Compound & Space group & Theory & V/N [Å^3/atom] & observed \\
\hline
GaO(OH) & R3m & r²SCAN & 9 & GaO(OH) (Pnma): volume 8.22 Å³/atom (293 K, diffraction) \\
Sc8C3S5 & No. 166 & r²SCAN & 16 & - \\
CoSiSe & P21/c & r²SCAN+rVV10 & 15 & - \\
Cs2TiSnW2O8(AsO4)2 & No. 6 & r²SCAN & 18 & - \\
Lu3BiIn4Te6Se2 & R-3m & r²SCAN & 32 & - \\
lead antimonate (Pb2Sb2O7) & No. 152 & r²SCAN & 14 & Pb2Sb2O7 (Fd-3m): volume 12.78 Å³/atom (diffraction) \\
Cu7Ge2 & No. 189 & GGA-PBEsol & 12 & - \\